Calculations on SnC (Fm3̄m) with r2SCAN meta-GGA yield a volume of 13.4 Å³/atom.
Calculations on Ti₃WSi₄ (Pmm2) with GGA-PBE yield a volume of 14.9 Å³/atom.
Calculations on MoNbS₄ (P6̄m2) with PBE+D3(BJ) yield a volume of 18.0 Å³/atom.
Calculations on AgCo2Sn (Pmm2) with MACE-MPA-0 (machine-learned potential) yield a volume of 15.1 Å³/atom.
With PW91, we obtain for Pb₂SSe (R3̄m) (+1.5% biaxial strain in the (0001) plane) a volume of 28.8 Å³/atom.
With MACE-MPA-0 (machine-learned potential), we obtain for orthorhombic perovskite NbRbO₃ a volume of 14.6 Å³/atom. Experiment gives it a volume of 13.63 Å³/atom (300 K, diffraction).
Calculations on half-Heusler MgCuBi (F-43m) (+2.25% biaxial strain in the (110) plane) with GGA-PBEsol yield a volume of 21.8 Å³/atom.
Calculations on AlCuCoTi (P4mm) with GGA-PBEsol yield a volume of 12.6 Å³/atom.
Calculations on AlRh (P6₃/mmc) with DFT-LDA yield a volume of 13.5 Å³/atom.
Calculations on TlCl (Fm3̄m) with GGA-PBEsol yield a volume of 31.6 Å³/atom. When TlCl (Pm-3m) is measured, the volume is 29.68 Å³/atom (diffraction).
Calculations on Ga₂TeSe (P3m1) (+0.8% biaxial strain in the (0001) plane) with MACE-MPA-0+D3(BJ) (machine-learned potential) yield a volume of 27.1 Å³/atom.
Calculations on Ta4VCN4 (Cm) (-1.5% uniaxial strain along [001]) with PET-MAD-S 1.6 (machine-learned potential) yield a volume of 10.4 Å³/atom.
Calculations on NbTaLuLaO₈ (P2) (-2% biaxial strain in the (010) plane) with MACE-MPA-0 (machine-learned potential) yield a volume of 13.0 Å³/atom.
With PET-OMAD-S (machine-learned potential), we obtain for BiCs₃SbBr₉ (P3m1) (+1.2% uniaxial strain along [1-100]) a volume of 37.6 Å³/atom.
With GGA-PBE, we obtain for Ti₃CN₂ (P3̄m1) a volume of 9.8 Å³/atom.
With GGA-PBEsol, we obtain for pyrite-type RuS₂ (+1.5% biaxial strain in the (001) plane) a volume of 14.8 Å³/atom. As measured, unstrained RuS2 (Pa-3) has a volume of 14.72 Å³/atom (diffraction).
With r2SCAN meta-GGA, we obtain for NbZr3O8 (I4/mmm) a volume of 10.8 Å³/atom.
Calculations on GaIn₃N₄ (Pm) (+2% biaxial strain in the (001) plane) with PBEsol+D3(BJ) yield a volume of 14.7 Å³/atom.
Calculations on Nb₃TaSe₈ (Cmmm) with MACE-MPA-0 (machine-learned potential) yield a volume of 23.7 Å³/atom.
Calculations on InSc₃N₄ (C2/m) (C2/m order with 42% unlike pairs) with GGA-PBEsol yield a volume of 11.6 Å³/atom.
Calculations on alpha-quartz SiO₂ with PET-OMat-S+D3(BJ) (machine-learned potential) yield a volume of 12.6 Å³/atom. In the lab, it shows a volume of 12.58 Å³/atom (diffraction).
With DFT-LDA, we obtain for NiPdCoMn (Pmm2) a volume of 11.5 Å³/atom.
With PW91, we obtain for Sn₂CaLi (F4̄3m) a volume of 26.6 Å³/atom.
Calculations on AlAgS₂ (R3m) with GGA-PBEsol yield a volume of 18.0 Å³/atom. Measurements on AlAgS2 (P3m1) find a volume of 18.14 Å³/atom (diffraction).